First-principles data

crystal; symmetry; system; theory; remark; result; experiment
PtCo2Ir; I-4m2, #119; -1% biaxial strain parallel to (100); SevenNet-0 (machine-learned potential); -; volume per atom 13.0 Å^3/atom; -
AlB3Sb4; C2/m; -; r2SCAN+D3(BJ); -; calculated band gap 0.00 eV; -
cubic strontium zirconate; -; -; rigid-ion Morse (force field); -; volume per atom 14.4 Å^3/atom; SrZrO3 (Pnma): volume = 13.79 Å³/atom (diffraction)
Bi2RuFeO6; R3; -; CHGNet 0.3.0 (machine-learned potential); -; bulk modulus K 73 GPa; -
HgGa2S4; Aem2; -; HSE06 hybrid DFT; doubtful: it includes the strain energy of another functional's geometry; energy relative to the ordered I-4 structure 27.78 meV/atom; -
AuSbS2; P4mm, #99; ε_[110] = +2.4%, uniaxial; PBE+D3(BJ); -; average transverse strain -0.789 %; -
HfZrPb2O6; P4mm, #99; -; r2SCAN meta-GGA; -; electron effective mass 0.32 mₑ; -
L12 PdFe3; -; ferromagnetic (111) sheets with alternating magnetization; DFT (PBE); doubtful: it includes the strain energy of another functional's geometry; ΔE relative to the FM-initialized calculation 243.6 meV per Fe atom; -
TiO2 (titanium dioxide); Fd-3m, #227; under biaxial strain of +2.4% in the (001) plane, other dimensions fixed; LAK; -; "E_strain 17.65 meV/atom; mean in-plane normal stress in the tension-positive convention 4.514 GPa"; -
TaMo2ReS8; Pmm2; -; PBE+D3(BJ); -; hole effective mass (harmonic mean over directions) 0.724 mₑ; -
Au5In3S4; C2/m, #12; -; MACE-MPA-0 (machine-learned potential); doubtful: it relaxed to a cell whose proportions differ from the given one's by over 8%; lowest zone-center optical phonon frequency (negative if imaginary) -38.98 cm-1; -
ScAgS2; R3m, #160; -; DFT (PBEsol); without LO-TO splitting; highest phonon wavenumber at q = 0 (without LO–TO splitting) 370 cm-1; -